With DFT-PBEsol, we obtain for AsGa₂AlN₄ (Pm) (remark: doubtful) a hole mass (harmonic mean over directions) of 0.891 m_e.
With DFT-PBEsol, we obtain for IrNiCu4Ga4 (P4mm) (-2.25% uniaxial strain along [001]) a lattice constant a of 3.071 Å, a lattice constant c of 13.58 Å, a density of 10.16 g/cm³, a mean distance to the nearest neighbour of 2.529 Å, a shortest distance from Ga to its first shell of neighbours of 2.484 Å and a longest distance from Ga to its first shell of neighbours of 3.071 Å.
Experimentally, unstrained GaInO3 (P63/mmc) has a volume of 11.42 Å³/atom (diffraction). With DFT-PBEsol, we obtain for GaInO₃ (R-3) (-0.5% uniaxial deformation along [1-100]) a volume of 11.2 Å³ per atom.
Experiment gives K3SbS4 (Cmc21) a = 10.731, b = 11.279, c = 7.709 Å (powder, 295 K, synchrotron X-ray diffraction, on the paper's own axes). Calculations on K₃SbS₄ (potassium thioantimonate) (Cmc2₁) with DFT-PBE yield a lattice constant a of 10.90 Å, a lattice constant b of 11.55 Å, a lattice constant c of 7.825 Å, a density of 2.476 g/cm³, a mean distance to the nearest neighbour of 2.690 Å and a shortest distance from S to its first shell of neighbours of 2.368 Å.
Calculations on Mo3WS8 (Imm2) (+2% biaxial strain in the (010) plane) with r2SCAN+D3(BJ) yield a volume of 18.5 Å³ per atom.
Calculations on InH₃ (indium trihydride) (Pm-3m) with DFT-PBEsol yield a density of states within about 0.4 eV of the Fermi level of 0.123 states/eV per atom.
With PET-MAD-S 1.6 (machine-learned potential), we obtain for B2 RhTi (Pm-3m) (remark: doubtful: the cell is unstable against strain in DFT) a shear modulus (Hill average) of 20.28 GPa, a Young's modulus (Hill average) of 58.42 GPa, an elastic constant C11 of 166.6 GPa, an elastic constant C12 of 161.1 GPa, an elastic constant C44 of 55.12 GPa and a Poisson's ratio (Hill average) of 0.440.
Calculations on ordered Ga₀.₅Al₀.₅P (Pmc2₁) with SevenNet-l3i5 (machine-learned potential) yield a volume of 20.9 Å³ per atom.
Experiment gives Ga0.5Al0.5N (alloy, P63mc) an electronic permittivity of 4.4 (film, in the basal plane, infrared ellipsometry). With DFT-PBEsol, we obtain for ordered Ga₀.₅Al₀.₅N (P3m1) ((0001) in-plane biaxial strain of +2%, no out-of-plane cell relaxation) a lowest optical phonon at the zone centre (negative if imaginary) of 185.9 cm⁻¹, a mean electronic relative permittivity of 5.268, a long-wavelength refractive index (mean over directions) of 2.295 and a birefringence (extraordinary less ordinary index) of 0.022.
With revTPSS, we obtain for β-tin silicon (I4₁/amd) a density of states within about 0.2 eV of the Fermi level of 0.348 states/eV per atom and a mean Fermi velocity of 12.91 10⁵ m/s.
Calculations on ordered BaTi₀.₅Zr₀.₅O₃ (P4/mmm) with DFT-r2SCAN yield an elastic constant C33 of 319.2 GPa, an elastic constant C44 of 105.9 GPa, a Poisson's ratio (Hill average) of 0.237, a longitudinal speed of sound in a polycrystal of 7.154 km/s, a transverse speed of sound in a polycrystal of 4.198 km/s and an elastic Debye temperature of 577.0 K.
With DFT-r2SCAN, we obtain for Ti₃SrBa₂O₉ (Pm) (+1.2% isotropic strain within the (001) plane) a computed smallest direct gap of 2.666 eV.
With AM05, we obtain for ordered AlSb₀.₂₅P₀.₇₅ (P-43m) a lowest optical phonon at the zone centre (negative if imaginary) of 97.59 cm⁻¹.
Calculations on HfW2CN2 (P3m1) (at 9 GPa) with DFT-PBEsol yield a density of states within about 0.2 eV of the Fermi level of 0.419 states/eV per atom.
Measurements on Mn (A12, I-43m) find a Poisson's ratio of 0.236. Measurements on Mn (I-43m) find a longitudinal speed of sound of 5.56 km/s (298 K). With DFT-PBEsol, we obtain for Mn (manganese) (Fm-3m) (remark: doubtful) a Poisson's ratio (Hill average) of 0.300 and a longitudinal speed of sound in a polycrystal of 7.547 km/s.
Experimentally, unstrained Fe0.333Co0.333Ni0.333 (alloy, Fm-3m) has a saturation moment per atom of 1.702 μB (5 K, SQUID magnetometry). With DFT-r2SCAN, we obtain for NiCoFe (P3m1) (shear strain of +1.2% between the [0001] and [1-100] directions) a net magnetic moment of 1.79 μB per atom.